DFT results

1. CdH12TeO9 (space group R3): r²SCAN volume 9.5 Å³/atom
2. K2LiGaF6 (space group Fm-3m), at 5 GPa: vdW-DF3-opt2 volume 11.7 Å³/atom
3. Ca$_2$LaBiO$_6$ (space group C2/m, No. 12): r²SCAN volume 15.2 Å³/atom
4. Ti2ZnGa (space group P4/mmm), +3.6% biaxial strain in the (001) plane: rSCAN volume 15.6 Å³/atom
5. Hf$_4$CrCN$_4$ (space group I4mm, No. 107): MS0 volume 11.2 Å³/atom
6. NaCN (space group R3m, No. 160): PET-OMat-S (machine-learned potential) volume 16.9 Å³/atom
7. ZnPbHg$_4$S$_2$Se$_4$ (space group Cm, No. 8): PBEsol volume 27.7 Å³/atom
8. Mn2Ge (space group P63/mmc), +0.75% biaxial strain in the (0001) plane: PBEsol volume 12.3 Å³/atom
9. Au2SiSe3 (space group Cc): r²SCAN volume 25.0 Å³/atom
10. Ru$_4$IrCo (space group P3m1, No. 156), -2.4% [11$\bar{2}$0] uniaxial strain: PET-OMat-S (machine-learned potential) volume 13.3 Å³/atom
11. anti-La2O3-type Mg$_3$N$_2$: PBEsol volume 11.5 Å³/atom
12. La$_2$Ni$_4$ZnGa$_3$ (space group P$\bar{4}$m2, No. 115), +1.2% [110] uniaxial strain: r²SCAN volume 17.3 Å³/atom
13. Ba$_2$ZnWO$_6$ (space group Fm$\bar{3}$m, No. 225): PBEsol volume 13.2 Å³/atom; vs measured: volume = 13.37 Å³/atom (diffraction)
14. Ti8C2N3 (space group C2/m), at 6 GPa: GFN1-xTB (tight binding) volume 11.2 Å³/atom
15. Pd$_9$HfPb$_2$ (space group P$\bar{3}$m1, No. 164): PBEsol volume 16.1 Å³/atom
16. Cu$_6$NAsBi$_2$ (space group Fm$\bar{3}$m, No. 225): r²SCAN volume 16.5 Å³/atom
17. antiperovskite Sc$_3$InN: PET-OMAD-S (machine-learned potential) volume 17.2 Å³/atom; vs measured: volume = 17.60 Å³/atom (diffraction)
18. Y$_3$ScGeBiS$_2$ (space group Pm, No. 6): optB88-vdW volume 24.0 Å³/atom
19. Pt$_8$Al (space group I4/mmm, No. 139), -1% [001] uniaxial strain: GFN1-xTB (tight binding) volume 16.5 Å³/atom
20. MnPt$_3$O$_6$ (space group Cmmm, No. 65): PBEsol (remark: not the ground state) volume 11.3 Å³/atom
21. IrCu5 (space group Cmmm): PBEsol volume 11.9 Å³/atom
22. A15 V$_3$Au, +1% [001] uniaxial strain: MS-PBEl volume 14.2 Å³/atom; vs measured: unstrained V3Au (Pm-3m): volume = 15.57 Å³/atom (diffraction)
23. Ga$_5$Al$_3$Sb$_5$As$_3$ (space group Pm, No. 6): r²SCAN volume 27.1 Å³/atom
24. Ga$_2$Al$_5$Sb$_7$ (space group R3m, No. 160): PBEsol volume 29.1 Å³/atom
25. Fe$_2$Se$_3$ (space group R$\bar{3}$, No. 148): PET-OMat-S (machine-learned potential) volume 17.3 Å³/atom
26. AgFeClBr$_3$ (space group P1, No. 1): PBEsol volume 29.8 Å³/atom
27. Ta5WSi8 (space group Amm2): PBEsol volume 14.7 Å³/atom
28. C12H10Cl2HgN2O4 (space group P-1), at 2 GPa: r2SCAN+D3(BJ)-ATM volume 10.1 Å³/atom; vs measured: C12H10Cl2HgN2O4 (P-1) at ambient pressure: volume = 11.63 Å³/atom (298 K, diffraction)
29. Hf$_4$TiS$_5$Se$_5$ (space group P3m1, No. 156): rVV10 volume 23.7 Å³/atom
30. Mn$_2$Pd$_{12}$BiSb (space group I4/mmm, No. 139), non-spin-polarized: PBEsol volume 15.0 Å³/atom
31. rock-salt ZnO: PBEsol volume 9.7 Å³/atom; vs measured: ZnO (P63mc): volume = 11.80 Å³/atom (diffraction)
32. HfZnGa$_2$ (space group P4/mmm, No. 123): MACE-MPA-0 (machine-learned potential) volume 16.6 Å³/atom